Computed values

Formula, Space group, System, measured, Method, Remark, Result
Sc2Ti2O7, C2/m, -, -, PBEsol, -, minimum optical phonon frequency ω_min at the Γ point (imaginary modes negative) 95.78 cm-1; average electronic part of the relative permittivity 4.673; orientationally averaged refractive index in the long-wavelength limit 2.162
tetragonal BaTiO3, -, -0.5% biaxial strain in the (100) plane, -, r²SCAN+SOC, -, strain energy per atom 0.475 meV/atom; mean biaxial stress (tension positive) -1.182 GPa
InAlN2, Cm, "+2.4% biaxial strain in the (100) plane, other dimensions held", "Al0.5In0.5N (alloy, wurtzite, P63mc): optical gap = 2.56 eV (film, sputtered on sapphire, degenerate n-type 10^20-10^21 cm-3, Burstein-Moss shifted)", r²SCAN, -, computed band-gap energy 1.4 eV
AuInO2, R-3m, -3% uniaxial strain along [11-20], -, PET-MAD-S 1.6 (machine-learned potential), -, volume 15 Å³ per atom
HfTi2VO8, Imm2, -, -, WC, -, electronic density of states near the Fermi level (within about 0.4 eV) 0.273 states/eV per atom; near-E_F spin polarization 92.45 %; largest local magnetic moment (spin contribution) 0.931 Bohr magnetons
Sn2Ge5Si5, P1, +0.75% shear strain between [010] and [001], -, PW91, -, computed band-gap energy 0.0 eV
B2 IrAl, Pm-3m, -, -, r²SCAN+SOC, -, volume 13 Å³ per atom
CdTe, P6422, "+2% uniaxial strain along [0001], other dimensions held", -, PBE, -, strain energy per atom 2.468 meV/atom; uniaxial stress (tension positive) 1.203 GPa
ordered CdS0.2Se0.8, Immm, -, -, r²SCAN, doubtful: the gap is so narrow that the bands may be crossed or inverted, computed min. direct gap 0.344 eV
Ga, Cmce, -, "a = 4.523, b = 7.661, c = 4.524 Å (diffraction, on the paper's own axes), density = 5.907 g/cm³ (at STP)", PBEsol, -, lattice parameter a 4.498 Å; b lattice parameter 7.646 Å; c 4.512 Å; D_calc 5.970 g cm⁻³; average nearest-neighbor distance ⟨d_NN⟩ 2.495 Å; shortest Ga–neighbor distance in the first coordination shell 2.495 Å
Ti2CN, R-3m, at 10 GPa, -, rev-vdW-DF2, -, electronic density of states near the Fermi level (within about 0.2 eV) 0.319 states/eV per atom; average v_F 6.193 10⁵ m/s
LaAgOS, P3m1, "+1.6% biaxial strain in the (0001) plane, other dimensions held", -, PET-OMat-S (machine-learned potential), -, strain energy per atom 7.588 meV/atom; mean biaxial stress (tension positive) 3.290 GPa
AgSb2Au, Cmmm, at 3 GPa, -, PBE, -, volume 23 Å³ per atom
ZrSiO4, F-43m, -1.5% biaxial strain in the (110) plane, unstrained ZrSiO4 (I41/amd): volume = 10.91 Å³/atom (diffraction), AM05, -, volume 23 Å³ per atom
Ba3Zr2S7, I4/mmm, -0.8% biaxial strain in the (001) plane, "unstrained Ba3Zr2S7 (P42/mnm): band gap = 1.28 eV (single crystal, 295 K, photoluminescence peak)", r²SCAN+D3(BJ)-ATM, -, computed min. direct gap 1.091 eV
GaN, -, -, "bulk modulus = 187 GPa (wurtzite, bulk material, high-pressure X-ray diffraction)", PBEsol, -, bulk elastic modulus 188 GPa
Li2SnN2, P-3m1, -, -, HSE06@PBE, -, computed band-gap energy 3.1 eV
LiInCl2, P4/mmm, -, -, PET-OMat-S (machine-learned potential), -, E_form -1.3 eV per atom
D019 Ti3In, P63/mmc, -, -, PBEsol, -, E_form -0.2 eV per atom
HfZrSi2O8, I-4m2, -4.5% biaxial strain in the (110) plane, -, PBEsol, -, volume 10 Å³ per atom
Sr2TiSnO6, Pmm2, -, -, rigid-ion Morse (force field), doubtful, volume 13 Å³ per atom
HgSnMgO3, Pmm2, at 12 GPa, -, HSEsol, -, computed band-gap energy 0.0 eV
GaTe, R3m, -, GaTe (C2/m): volume = 29.94 Å³/atom (diffraction), r²SCAN+D3(BJ), -, volume 30 Å³ per atom
AlB3N2P2, P3m1, -, -, SevenNet-0 (machine-learned potential), -, elastic constant C11 217.1 GPa; elastic constant C12 239.0 GPa; elastic constant C13 128.9 GPa; elastic constant C33 370.6 GPa; elastic constant C44 57.04 GPa